ruthenium monosilicide in No. 221, vacancy on the ruthenium sublattice | r2SCAN | relaxation volume V_rel calculated with a supercell of 108 lattice sites -5.9 Å³
gas-phase dissociative ionization e⁻ + GaCl2(OMe) → GaCl(OMe)⁺ + Cl + 2 e⁻ | ωB97M-V//ωB97X-D3(BJ) (remark: not checked against measurements) | 0 K thermochemical threshold energy 11.97 eV
Si–Si bond cleavage by aqueous OH⁻ at the (111)-like Si(OH)-Si corner site of the H-terminated Si10 cage cluster, 3 additional explicit water molecules, 1 M etchant, direct pathway without adduct formation | ωB97M-V/SMD//B3LYP-D4 (remark: this method missed its lab check; a lower path may exist) | gas-phase electronic contribution to the activation free energy at 25 °C 71.4 kJ/mol | solvation contribution to the Gibbs free energy of activation (implicit solvent, 25 °C) 6.6 kJ/mol | ΔZPVE term in ΔG‡ (25 °C) -6.8 kJ/mol | thermal enthalpy contribution to the Gibbs free energy of activation at 25 °C -4.7 kJ/mol | entropic component of the activation free energy (−TΔS, 25 °C) 13.9 kJ/mol
amorphous In-Ga-Zn oxide (In:Ga:Zn = 2:1:3), Ga atom (bonded to 4 O at 1.84 to 1.90 Å), defect-free, quenched sample 2 | HSE06 on r2SCAN geometries (remark: such values missed their lab check; a learned potential made the glass) | ⁷¹Ga NMR quadrupolar coupling parameter C_Q -8.6 MHz
hexagonal close-packed ruthenium | rev-vdW-DF2 | mean atomic volume 14 Å³ per atom; vs experiment: volume 13.57 Å³/atom (diffraction)
Cl_i in a-In-Zn-O (In:Zn = 2:1), E_F = E_CBM, with respect to ½Cl2, site geometry at charge -1: chloride ion, d(Cl–Zn) = 2.35 Å, d(Cl–In) = 2.48 Å | DD-PBE0 (remark: a learned potential made the glass; not checked against measurements; one site in one model; includes a lasting rearrangement of the glass) | E_f (q = -1) -0.50 eV
tantalum in No. 229, free-standing 1.17 nm thick (110) film, at 300 K, for charge transport in the [001] direction in a slab of 5 atomic planes | RPBE on rescaled r2SCAN geometries (remark: not checked against measurements) | G_ball/W (ΔE_F = -0.2 eV) 26.5 G₀/nm | G_ball/W (ΔE_F = -0.1 eV) 25.1 G₀/nm | G_ball/W (ΔE_F = +0.1 eV) 22.8 G₀/nm | G_ball/W (ΔE_F = +0.2 eV) 22.1 G₀/nm
the reaction Al(EtCp)I2* → AlI2* + (EtCp)* on Al/Ir-terminated IrAl(110) | rev-vdW-DF2 (remark: this method puts whole depositions too far uphill) | reaction energy at infinite separation of the adsorbed species 0.17 eV
wurtzite-structure AlN containing 4.17 at.% zinc and 2.08 at.% tantalum relative to total cations, cell relaxed to zero stress, single Al45Zn2TaN48 SQS, all units switched together via the layered hexagonal phase | PBEsol (remark: the same calculation in r2SCAN+rVV10 missed its lab check; real films switch at far lower fields) | intrinsic E_c from the steepest slope of the path (forward) 25.1 MV/cm | intrinsic E_c from the steepest slope of the path (backward) 24.9 MV/cm
HfF4 bulk in C2/c, etch reaction HfF4(s) + 4 HCl(g) → HfCl4(g) + 4 HF(g) | HSE06-D3(BJ)//r2SCAN+rVV10 (remark: only r2SCAN+rVV10 has a lab check's verdict) | overall reaction energy per removed atom 2.87 eV
amorphous 2:1:1 indium-gallium-zinc oxide, O atom (bonded to 1 In and 3 Zn; 3.11 Å from the defect) at interstitial H (charge +1; as a hydroxyl; nearest metals Ga at 2.5 Å, Zn at 2.6 Å, In at 2.7 Å, Zn at 2.8 Å and In at 3.0 Å) | r2SCAN (remark: such values missed their lab check; a learned potential made the glass; includes a lasting rearrangement of the glass) | C_Q(¹⁷O) -2.01 MHz | η (EFG) 0.59
tungsten in No. 229, Hf on W's site at the coherent twin boundary on (112) | RPBE on r2SCAN geometries (remark: not checked against measurements) | E_seg at the site nearest the fault plane, negative for binding -0.075 eV